In the lab, Mn3Sn (P63/mmc) shows an ordered moment of 3 μB (hexagonal, AB-stacked breathing kagome, for Mn, neutron diffraction). HSE03 gives hexagonal Mn$_3$Sn a mean density of states in a window of roughly ±0.2 eV centred on E$_F$ of 0.537 states/eV per atom, a spin polarization near the Fermi level of -61.15 % and a maximum spin magnetic moment on a single atom of 4.293 μB.
MACE-MPA-0 (machine-learned potential) predicts that La$_4$AsP$_2$Se (No. 10) (remark: without LO-TO splitting) has a top zone-centre optical mode of 240 cm⁻¹.
Experiment gives NpCo2 (Laves phase, Fd-3m) an ordered moment of 0.5 μB (polycrystal, for Np, 5 K, field-induced ferromagnetic state above 25 kOe, neutron diffraction). LDA predicts that NpCo$_2$ (No. 166) has a mean density of states in a window of roughly ±0.4 eV centred on E$_F$ of 2.054 states/eV per atom and a maximum spin magnetic moment on a single atom of 1.515 μB.
PBEsol gives MnAu6Ag2 (C2/m) (remark: without LO-TO splitting) a top zone-centre optical mode of 167 cm⁻¹.
r2SCAN predicts that C$_{18}$H$_8$N$_4$Se$_2$ (No. 12) (pressurized to 1 GPa) has a mean density of states in a window of roughly ±0.4 eV centred on E$_F$ of 0.146 states/eV per atom.
PET-MAD-S 1.6 (machine-learned potential) predicts that TaW$_2$Al$_5$ (No. 123) (remark: doubtful: the cell is unstable against strain in DFT) has an elastic stiffness coefficient c$_{11}$ of 140.4 GPa, an elastic stiffness coefficient c$_{12}$ of 207.3 GPa, an elastic stiffness coefficient c$_{13}$ of 105.3 GPa, an elastic stiffness coefficient c$_{33}$ of 238.8 GPa and an elastic stiffness coefficient c$_{44}$ of 82.34 GPa.
HSE06 predicts that wolframite-type NiMoO4 (P2/c) has a threshold energy for strong absorption (10 per micrometer) of 3.736 eV, a power reflection coefficient at 589 nm of 19.90 %, a real part of the complex refractive index at 589 nm of 2.611, an extinction coefficient at 589 nm of 0.000, a real part of the complex refractive index at 193 nm of 2.092 and an extinction coefficient at 193 nm of 1.471.
SevenNet-l3i5 (machine-learned potential) gives Co$_2$NiCu$_2$Al$_5$ (No. 8) (remark: without LO-TO splitting) a top zone-centre optical mode of 410 cm⁻¹.
TM predicts that CoNi$_2$Se$_4$ (No. 12) has a mean density of states in a window of roughly ±0.2 eV centred on E$_F$ of 0.609 states/eV per atom.
Experiment gives KCo2Se2 (I4/mmm) an ordered moment of 0.6 μB (for Co, powder neutron diffraction). LDA gives KCo$_2$Se$_2$ (No. 139) a mean density of states in a window of roughly ±0.2 eV centred on E$_F$ of 0.873 states/eV per atom, a spin polarization near the Fermi level of 27.65 %, a maximum spin magnetic moment on a single atom of 0.635 μB, a spin-orbit-induced magnetic anisotropy energy (positive for an easy axis) of -0.172 meV/atom, a magnetocrystalline anisotropy energy density (positive for an easy axis) of -1.535 MJ/m³ and an element-resolved orbital moment for the most magnetic element of 0.017 μB.
HSE06+D3 predicts that C$_5$H$_6$N$_2$S$_5$ (No. 2) has a ρ of 1.593 g/cc, a mean nearest-neighbor separation of 1.306 Å, a lattice parameter a of 7.432 Å, a cell length b of 7.833 Å, a c of 10.49 Å and an average first-shell bond length around the S site of 1.496 Å.
MACE-MPA-0 (machine-learned potential) gives In$_5$Ga$_2$SbN$_8$ (No. 156) a VRH shear modulus G of 19.74 GPa, a Young's modulus (Voigt–Reuss–Hill average) of 56.02 GPa, an elastic stiffness coefficient c$_{11}$ of 178.5 GPa, an elastic stiffness coefficient c$_{12}$ of 83.71 GPa, an elastic stiffness coefficient c$_{13}$ of 77.13 GPa and an elastic stiffness coefficient c$_{33}$ of 206.6 GPa.
HSE06 gives CsMg4SbAs2 (P4/mmm) (-1% biaxial strain in the (100) plane) a c of 11.05 Å, a ρ of 3.657 g/cc, a mean nearest-neighbor separation of 2.832 Å, a shortest Mg–neighbor distance in the first coordination shell of 2.621 Å, a longest Mg–neighbour distance in the first coordination sphere of 3.212 Å and a strain along the (100) plane normal of 0.295 %.
PBEsol+U gives Na$_2$AuCoO$_4$ (No. 6) a maximum spin magnetic moment on a single atom of 1.668 μB.
PBEsol gives Ta$_7$Rh$_6$ (No. 166) a mean density of states in a window of roughly ±0.4 eV centred on E$_F$ of 0.839 states/eV per atom.
r2SCAN+rVV10 predicts that VSn$_2$TaO$_8$ (No. 71) has an E$_f$ of -2.4 eV per atom.
HSE06 predicts that Ge$_4$SPoTe$_2$ (No. 42) (+1.6% (001) biaxial strain) has a V/N of 27 Å^3/atom.
HSE06 gives Ti2MoNi (P4/mmm) a calculated band-gap energy of 0.0 eV.
SevenNet-l3i5 (machine-learned potential) gives ZnRhTe (No. 216) (cell parameters taken from MnRhTe) a longitudinal sound velocity v$_l$ (polycrystalline) of 4.007 km s⁻¹, an aggregate shear-wave velocity V$_S$ of 1.656 km s⁻¹ and a Debye temperature from elastic constants of 206.9 K.
MACE-MPA-0 (machine-learned potential) gives Ta$_3$WGe$_3$ (No. 160) a lowest Γ-point phonon frequency excluding acoustic modes (imaginary reported as negative) of -52.54 cm⁻¹.
LDA predicts that Hf$_3$V$_3$GeSi$_2$ (No. 189) has a V/N of 15 Å^3/atom.
mBEEF predicts that VIrCoNi (No. 47) (remark: doubtful) has a mean density of states in a window of roughly ±0.2 eV centred on E$_F$ of 0.477 states/eV per atom, a mean Fermi velocity ⟨v$_F$⟩ of 4.066 10⁵ m/s, a spin polarization near the Fermi level of -51.61 % and a maximum spin magnetic moment on a single atom of 1.471 μB.
r2SCAN predicts that KLiPb$_2$S$_3$ (No. 8) has a V/N of 30 Å^3/atom.
r2SCAN gives AgO3Se (P21/m) (remark: doubtful) a harmonic average of the effective mass of holes over crystal directions of 3.268 m₀.